| crystal | space group | case | functional | remark | result | experiment |
|---|---|---|---|---|---|---|
| 1T-tantalum diselenide | - | +2% uniaxial strain parallel to [1-100] | LDA | - | cell volume per atom 20.5 Å3/atom | unstrained TaSe2 (P63/mmc): volume 21.67 Å³/atom (diffraction) |
| ordered Hg0.5Zn0.5Se | Cm | under 4 GPa | r²SCAN | without LO-TO splitting | highest optical phonon frequency at Γ 239 cm^-1 | - |
| NbAu3 | P4/nmm | lattice fixed to that of VAu3 | r²SCAN | - | density of electronic states g(E) within roughly 0.2 eV on either side of the Fermi level 0.607 states/eV per atom | - |
| Rh2AgZn3 | P4/mmm | - | MS2 | - | density of electronic states g(E) within roughly 0.2 eV on either side of the Fermi level 0.240 states/eV per atom | - |
| CoGaS | Pmn21 | - | PET-OMat-S (machine-learned potential) | without LO-TO splitting | highest optical phonon frequency at Γ 404 cm^-1 | - |
| HfTiC | Fmmm | - | HSE | - | calculated band gap E_g 0.00 eV | - |
| Na3SeO4F | P-43m | - | HSE | - | calculated band gap E_g 6.18 eV | - |
| Heusler ScPd2In | - | lattice fixed to that of TiPd2In | r²SCAN | - | average distance from each atom to its closest neighbor 2.772 angstrom; average nearest-neighbor distance at the 8-coordinate Sc site 2.772 angstrom | - |
| NbMo5 | P4/mmm | - | GGA-PBEsol | - | density of electronic states g(E) within roughly 0.2 eV on either side of the Fermi level 0.560 states/eV per atom; G_VRH 116.1 GPa; Young's modulus (Voigt–Reuss–Hill average) 303.8 GPa; elastic tensor component C11 468.1 GPa; elastic tensor component C12 166.1 GPa; elastic tensor component C13 159.3 GPa | - |
| YSn2N3 | I4/mmm | - | PET-MAD-S 1.6 (machine-learned potential) | - | heat of formation -0.31 eV atom⁻¹ | - |
| ordered Hf0.5Zr0.5C | Pmmn | - | LDA | - | density of electronic states g(E) within roughly 0.2 eV on either side of the Fermi level 0.148 states/eV per atom | - |
| ordered Sn0.4Si0.4Ge0.2 | R3m | -2.4% uniaxial strain parallel to [0001] | GFN1-xTB (tight binding) | - | energy relative to the unstrained structure 4.288 meV/atom; uniaxial tensile stress (negative in compression) -2.160 GPa | - |
| CaIn2P2 | R-3m | - | HSE | - | calculated E_g (direct) 1.187 eV | - |
| In4NSb3 | Pmm2 | - | r²SCAN | - | density of electronic states g(E) within roughly 0.4 eV on either side of the Fermi level 0.139 states/eV per atom | - |
| MgY2ScN | P4/mmm | - | LDA | without LO-TO splitting | highest optical phonon frequency at Γ 447 cm^-1 | - |
| MgZnO2 | P4/mmm | +3% uniaxial strain along [110], other dimensions held | r²SCAN | - | average distance from each atom to its closest neighbor 2.117 angstrom; shortest O–neighbor distance in the first coordination shell 2.117 angstrom; distance from oxygen to the furthest atom in its first coordination sphere 2.185 angstrom | - |
| Cs3Au2Cl2Br3 | I4/mmm | - | HSE | - | cell volume per atom 37.9 Å3/atom | - |
| rhodium(III) bromide (RhBr3) | C2/m | - | evGW0@r²SCAN | - | calculated E_g (direct) 2.821 eV | - |
| VFeF6 | R-3 | (0001) biaxial strain, ε = +2% | MACE-MPA-0 (machine-learned potential) | without LO-TO splitting | highest optical phonon frequency at Γ 507 cm^-1 | - |
| Ni8Ga | I4/mmm | - | SevenNet-l3i5 (machine-learned potential) | - | heat of formation -0.13 eV atom⁻¹ | - |
| tantalum nitride (TaN) | Cmcm | - | rev-vdW-DF2 | - | density of electronic states g(E) within roughly 0.4 eV on either side of the Fermi level 0.260 states/eV per atom | - |
| Li6AgAuO2 | P-6m2 | - | mTASK | - | effective mass of electrons 1.41 m_0 | - |
| Cs2Fe4Se3S | Amm2 | - | optB86b-vdW | doubtful: it includes the strain energy of another functional's geometry | heat of formation -0.59 eV atom⁻¹ | - |
| BaSc2Y | P4/mmm | - | HSE | - | lowest ω_opt(Γ) (< 0 if imaginary) 61.08 cm^-1 | - |